Calculated properties

DFT (r2SCAN) run on Rb2CaZn2S4 (space group C2/m), (010) surface plane, slab thickness = 4.0 Å finished: computed min. direct gap = 3.104 eV
hybrid DFT (HSE06) run on MgBe2Se3 (space group Cc), (010) surface plane, slab thickness = 5.8 Å finished: computed min. direct gap = 3.407 eV
hybrid DFT (HSE06) run on InBNP (space group Cm), (010) surface plane, slab thickness = 6.0 Å finished: computed min. direct gap = 1.754 eV
HSE06+D3(BJ) run on Sn4GeSSe9 (space group Cm) finished: computed min. direct gap = 1.160 eV, hole effective mass mh* harmonically averaged over directions = 0.392 m_e
rVV10 run on HfSn3S5Se3 (space group Pm), 2D slab, 2 ML finished: computed min. direct gap = 0.573 eV
rVV10 run on WTe2 (space group P-6m2) finished: computed min. direct gap = 0.930 eV
HISS+SOC run on Mg2ZrO4 (space group C2/m), (010) surface plane, slab thickness = 8.3 Å finished: computed min. direct gap = 4.059 eV
mBEEF run on Mo2SSeTe2 (space group C2/m) finished: computed min. direct gap = 1.252 eV
vdW-DF-cx run on HgPH3 (space group P2_1/m), 2D slab, 1-layer-thick film finished: computed min. direct gap = 3.308 eV
HSE12s run on SnSi2Ge3 (space group Cmc21), (110) surface, 7.9 Å film, hydrogen-capped finished: computed min. direct gap = 2.175 eV
DFT (r2SCAN) run on Zn4STe3 (space group I-42m), (100) surface plane, slab thickness = 14.7 Å finished: computed min. direct gap = 1.378 eV
HSE03 run on InNbO4 (indium niobate) (space group P2/c), (010) surface plane, slab thickness = 17.4 Å finished: computed min. direct gap = 4.648 eV
DFT (r2SCAN) run on CsBrF6 (cesium hexafluorobromate) (space group R-3m), (11-20) surface plane, slab thickness = 14.4 Å finished: computed min. direct gap = 3.817 eV
HISS run on AcBr2I (space group Cmcm), (001) surface plane, slab thickness = 9.5 Å finished: computed min. direct gap = 4.677 eV
WC run on PbZrF6 (lead hexafluorozirconate), film with its surfaces parallel to the (110) planes, approx. thickness 9 Å, H instead of the outermost F finished: computed min. direct gap = 2.893 eV
hybrid DFT (HSE06) run on MgZn2P2 (space group P-3m1), (11-20) surface plane, slab thickness = 7.8 Å finished: computed min. direct gap = 1.625 eV
DFT (r2SCAN) run on Rb2LiIrH6 (space group P-3m1), (11-20) surface plane, slab thickness = 8.9 Å finished: computed min. direct gap = 2.550 eV
DFT (PBEsol) run on BeCd4SSe4 (space group R3m), (11-20) surface plane, slab thickness = 8.2 Å finished: computed min. direct gap = 1.612 eV
hybrid DFT (HSE06) run on LiYbO2, (001) film, about 7 Å thick (remark: doubtful; 4f levels left out) finished: computed min. direct gap = 4.037 eV
hybrid DFT (HSE06) run on SrHgSn (space group P6_3mc), (11-20) surface plane, slab thickness = 4.9 Å finished: computed min. direct gap = 0.377 eV
hybrid DFT (HSE06) run on Cu2GeS3 (space group Imm2), (100) surface, 3.7 Å film finished: computed min. direct gap = 1.932 eV; vs observed: bulk Cu2GeS3 (Cc): band gap 1.65 eV (powder, 295 K, quantum-efficiency edge)
HSE06+D3 run on Sn2S3Te (space group C2/m) finished: computed min. direct gap = 1.310 eV
hybrid DFT (HSE06) run on RbMoTeO6 (space group P312), (11-20) surface plane, slab thickness = 10.7 Å finished: computed min. direct gap = 3.811 eV
GW (G₀W₀@r2SCAN) run on AlBN2 (space group R3m), (11-20) surface plane, slab thickness = 8.5 Å finished: computed min. direct gap = 4.574 eV